DFT results

compound  space group  system  theory  remark  result  experiment
Nb3Ti2N5  I4/mmm  on the lattice of Hf3Ti2N5  DFT (PBE)  -  density of states within about 0.2 eV of the Fermi energy 0.471 states/eV per atom  -
Mn2Na3O6Sb  C2/m  -  r2SCAN meta-GGA  -  net spin moment 0.00 μB per atom  -
TaNbO5  P21/m  -1.5% biaxial strain in the (001) plane  PET-MAD-S 1.6 (machine-learned potential)  -  mean atomic volume 13.7 Å³/atom  -
CuSnO3  C2/m  -  MACE-MPA-0 (machine-learned potential)  -  frequency of the lowest Γ-point optical mode (negative values denote imaginary frequencies) 49.62 cm⁻¹  -
AlCo2Ti  P4/mmm  -  DFT (PBEsol)  without LO-TO splitting  highest phonon wavenumber at q = 0 (without LO–TO splitting) 402 cm⁻¹  -
MoSeTe  R3m  -  PBE+D3(BJ)  -  unit-cell edge length a 3.390 angstrom; lattice constant c 19.69 angstrom; mass per unit volume 7.688 g/cm3; ⟨dNN⟩ 2.594 angstrom  -
monoclinic hafnium dioxide  P21/c  -  HSE06+D3(BJ)-ATM  -  calculated Eg (direct) 5.708 eV  smallest direct gap 5.61 eV (monoclinic, powder, 300 K, diffuse reflectance)
nickel monosilicide (NiSi)  Pmmn  -  r2SCAN meta-GGA  -  density of states within about 0.2 eV of the Fermi energy 0.267 states/eV per atom; average Fermi velocity 5.847 10⁵ m/s  -
Hf5N8Si  I-4  -  GLLB-SC  -  calculated Eg (direct) 3.444 eV  -
rorisite (CaFCl)  P4/nmm  at 10 GPa  r²SCAN+rVV10  -  calculated Eg (direct) 6.050 eV  -
Co3Fe  C2/m  -  DFT (PBEsol)  -  mean atomic volume 10.6 Å³/atom  -
platinum (Pt)  -  -  DFT (PBE)  -  C44 66.77 GPa  C44 76.5 GPa (single crystal, 300 K)
Pb7C3Ge4  R3m  -  PET-MAD-S 1.6 (machine-learned potential)  -  mean atomic volume 26.3 Å³/atom  -
C2Ge2HfSi3  P3m1  -  GFN1-xTB (tight binding)  -  mean atomic volume 16.6 Å³/atom  -
Sc2SnTe4  -  sheet  DFT (PBEsol)  -  calculated bandgap 0.45 eV  -
ClHNa2  R-3m  +1% biaxial strain in the (10-10) plane  PET-OMat-S+D3(BJ) (machine-learned potential)  -  strain energy 0.558 meV per atom; ⟨σ∥⟩ (tension positive) 0.479 GPa  -
Hf3O8Zr  Amm2  +3% uniaxial strain along [001]  HSE06@PBE  -  calculated Eg (direct) 6.512 eV  -
Ti2Ta2NbCo5  P4/mmm  -3% biaxial strain in the (110) plane  DFT (PBEsol)  -  mean atomic volume 13.0 Å³/atom  -
O8TiV3  P2/m  at 5 GPa  DFT-LDA  -  density of states within about 0.4 eV of the Fermi energy 0.556 states/eV per atom; spin polarization near the Fermi level 53.79 %; largest on-site spin moment 0.839 μB  -
CdSe4Zn3  P-43m  -  DFT (PBEsol)  -  calculated bandgap 0.98 eV  CdSe4Zn3 (alloy, F-43m): band gap 2.46 eV (film, 15 K, photoluminescence)
NaReO4  I41/a  -  DFT (PBE)  -  E_f -1.86 eV/atom  formation enthalpy -1057 kJ/mol, or -1.826 eV/atom (evaluated thermochemical data)
Fe5Gd  P6/mmm  -  PBE+U  -  density of states within about 0.2 eV of the Fermi energy 0.902 states/eV per atom; spin polarization near the Fermi level 4.27 %  -
TiRu  R-3m  -  DFT-LDA  -  calculated bandgap 0.00 eV  TiRu (B2, Pm-3m): band gap 0 eV (a metal, no gap)
Co4N  Pm-3m  spins alternating (111) planes  DFT (PBEsol)  -  density of states within about 0.4 eV of the Fermi energy 1.716 states/eV per atom; largest on-site spin moment 1.903 μB; energy relative to the ferromagnetically initialized state 116.1 meV per Co atom  Co4N (Pm-3m): ordered moment 1.48 μB (film, for Co, 300 K, XMCD)